First-principles data

When WZ InAs (-0.8% equibiaxial strain in (10-10)) is calculated with DFT-HSE06, the theoretical bandgap energy is 0.51 eV. In experiments on InAs (wurtzite, P63mc), the band gap is 0.44 eV (nanostructure, 300 K, polarized photocurrent spectroscopy).
We ran LDA (VWN) on tetragonal MnAg5Al [P4/mmm, tetragonal] and found that its theoretical bandgap energy is 0.00 eV.
We ran DFT-PBEsol on tetragonal Y4Ag3Zn [P4/mmm, tetragonal] (+2% equibiaxial strain in (001)) and found that its theoretical bandgap energy is 0.00 eV.
When monoclinic Hf2SnSe6 [C2/m, monoclinic] (+5.4% [010]/[100] shear strain) is calculated with GLLB-SC, the theoretical bandgap energy is 0.74 eV.